DFT results

Task: estimate the GGA-PBE result for the (11-20) surface of K4ZnCSe (R3m) (5.5 Å film).
Answer: surface energy 0.18 J m⁻²

Task: estimate the GGA-PBE result for a freestanding sheet of rhombohedral iron dichloride (FeCl2) (R-3m, no. 166) (2 layers).
Answer: magnetic moment per atom 1.33 Bohr magnetons per atom

Q: What does SevenNet-0 (machine-learned potential) give for monoclinic Ag2Nb2N3F3 (C2, no. 5)?
A: The atomic volume is 13.5 Å^3/atom.

Task: estimate the PBE+D3(BJ) result for the neutral point defect In_i in rhombohedral InGaSe2 (R3m, no. 160) (under -1.6% of biaxial strain in the (0001) plane (on the ordered crystal's own axes), 28-atom cell, from the pure elements).
Answer: formation energy E_f 2.14 eV

Q: What does r²SCAN give for the point defect Ge_B in calcite-type gallium orthoborate (1 in 8) (remark: doubtful)?
A: The highest spin magnetic moment among all atomic sites is 0.131 μB.

Q: What does LDA give for L12 Ni3Fe (Pm-3m) (remark: doubtful)?
A: The mean density of states in a window of roughly ±0.4 eV centred on E_F is 0.973 states/eV per atom.

Q: What does GGA-PBEsol give for the rhombohedral Bi4Te2Se (11-20) surface (R-3m, no. 166) (8.8 Å film)?
A: The surface energy is 0.50 J m⁻².

Task: estimate the r²SCAN result for the point defect Se_C in trigonal Ti2NbCN2 (P3m1, no. 156) (1 in 4).
Answer: mean density of states in a window of roughly ±0.4 eV centred on E_F 0.420 states/eV per atom

Task: estimate the r²SCAN result for the neutral point defect V_C (site 1 of 4) in trigonal Sn3Si5C4Ge4 (P3m1, no. 156) (48-atom cell, from the pure elements).
Answer: formation energy E_f 0.54 eV

Task: estimate the GGA-PBE result for monoclinic Fe2AlGaF10 (C2/m, no. 12).
Answer: magnetic moment per atom 0.57 Bohr magnetons per atom

Task: estimate the optB88-vdW result for the orthorhombic LiIr3 (100) surface (Imm2, no. 44) (8.0 Å film) (remark: doubtful: it includes the strain energy of another functional's geometry).
Answer: surface energy 2.97 J m⁻²

Q: What does PET-OMat-S (machine-learned potential) give for monoclinic MgHg3Ge2Se8 (C2, no. 5)?
A: The speed of sound (shear waves, polycrystal) is 1.599 km/s and the Θ_D (elastic) is 174.4 K.

Task: estimate the GGA-PBE result for the tetragonal CuBi2 (101) surface (I4/mcm, no. 140) (11.0 Å film) (remark: doubtful: it includes the strain energy of another functional's geometry).
Answer: surface energy 0.27 J m⁻²

Task: estimate the GGA-PBEsol result for the B2 MgAu (110) surface (14.0 Å film) (remark: doubtful: it includes the strain energy of another functional's geometry).
Answer: surface energy 0.98 J m⁻²

Q: What does PBE+D3(BJ) give for the point defect Mg_In in monoclinic K2NaInP2 (C2/c, no. 15) (1 in 4) (remark: doubtful: it includes the strain energy of another functional's geometry)?
A: The substitutional energy is 0.06 eV.

Task: estimate the GGA-PBE result for the point defect Co_Ag in tetragonal KAgO (I4/mmm, no. 139) (1 in 12).
Answer: net spin magnetisation per cell 2 μB and highest spin magnetic moment among all atomic sites 1.760 μB

Q: What does HSE06@PBE give for monoclinic Mg4ZnO5 (C2/m, no. 12)?
A: The calculated bandgap energy is 5.41 eV.

Task: estimate the PET-OMat-S (machine-learned potential) result for the orthorhombic PtSn4 (001) surface (Ccce, no. 68) (6.4 Å film).
Answer: surface energy 0.54 J m⁻²

Task: estimate the r²SCAN+D3(BJ) result for the point defect I_Te (3-fold site) in rhombohedral antimony tritelluride (1 in 21).
Answer: lattice parameter along the a axis 4.319 Å, average distance from the dopant site to its 3 nearest neighbors 3.252 Å and volumetric strain based on volume per atom 0.488 %

Task: estimate the LDA result for a film, in (11-20) orientation, of RbSrCO3F (about 8 Å thick).
Answer: calculated bandgap energy 3.50 eV

Task: estimate the GGA-PBEsol result for the ThCr2Si2-type LaNi2As2 (101) surface (3.8 Å film).
Answer: mean density of states in a window of roughly ±0.2 eV centred on E_F 0.696 states/eV per atom

Task: estimate the rVV10 result for the point defect Br_Se (3-fold site) in rhombohedral GeSc2Se2Te2 (R3m, no. 160) (1 in 8).
Answer: mean density of states in a window of roughly ±0.4 eV centred on E_F 0.303 states/eV per atom

Task: estimate the PET-MAD-S 1.6 (machine-learned potential) result for trigonal Nb6CN2 (P312, no. 149).
Answer: Hill-averaged shear modulus G_H 81.73 GPa, Young's modulus (Voigt–Reuss–Hill average) 217.8 GPa, maximum phonon frequency at Γ (simulation cell) 577.2 cm-1, Nb2N–Nb2C mixing energy (P-31m endmembers as reference) -16.41 meV per atom, polycrystalline Poisson's ratio ν (Hill average) 0.332 and polycrystalline longitudinal elastic wave velocity v_l 6.362 km/s

Task: estimate the r²SCAN result for the CsCl-type muriate of potash (110) surface (13.2 Å film).
Answer: calculated E_g (direct) 5.110 eV
Experiment gives bulk KCl (Fm-3m) a band gap of 8.5 eV.